r2SCAN+rVV10 run on rhombohedral BaRb2O2 in R-3m, No. 166 finished: formation energy from the elements = -1.75 eV per atom
r2SCAN, initial state alone run on monoclinic ZnBa2TeF4 in Pm, No. 6, element: F finished: range of initial-state F 1s binding energies across sites = 0.85 eV
r2SCAN+rVV10 run on CsTa24Si6Te24 in P4/m finished: formation energy from the elements = -0.60 eV per atom
PBEsol run on orthorhombic Ga2NiY in Cmcm, No. 63, compare: structure finished: V_0 (PBEsol) = 16.70 Å^3/atom, energy of formation ΔE_f (GGA-PBEsol) = -0.704 eV per atom; vs measured: volume 17.18 Å³/atom (diffraction)
r²SCAN run on hexagonal TaO in P-62m, No. 189, (11-21)-oriented surface finished: E_surf = 0.06 J/m2
r²SCAN run on MgTe in Fm-3m finished: net magnetic moment μ = 0.00 μ_B/atom
r²SCAN run on antiperovskite SnLa3N, (1 1 0)-oriented surface finished: E_surf = 0.91 J/m2
r²SCAN run on hexagonal AlInBaO4 in P6_3, No. 173 finished: cell volume per atom = 16.6 Å^3/atom
r²SCAN run on hexagonal W4TiMnSe12 in P-6, No. 174 (remark: the magnetic order is undecided) finished: net magnetic moment μ = 0.06 μ_B/atom
r²SCAN run on NaZn2AlTe4 in I-4, (101) surface finished: E_surf = 0.32 J/m2
r²SCAN run on tetragonal Ag3S4O16 in I-42d, No. 122 finished: ρ = 4.06 g/cc, formation energy ΔE_cp relative to the most competing phases = 57 meV per atom, cohesive energy of the solid = 3.80 eV per atom
r2SCAN+rVV10 run on monoclinic Ca2LiIBr2ClF in P2_1/m, No. 11 finished: cell volume per atom = 27.4 Å^3/atom
r²SCAN run on orthorhombic Ca2Ba3Ge3 in Cmcm, No. 63 finished: bulk modulus B_0 = 28 GPa
HSE06+D3 run on triclinic Bi2O8Se2 in P-1, No. 2 finished: net magnetic moment μ = 0.00 μ_B/atom
HSE06 run on monoclinic P in P2_1/m, No. 11 finished: cell volume per atom = 25.8 Å^3/atom; vs measured: P (Cmce): volume 19.03 Å³/atom (293 K, diffraction)
r²SCAN run on LiAl3SiB2O10 in Pc finished: net magnetic moment μ = 0.00 μ_B/atom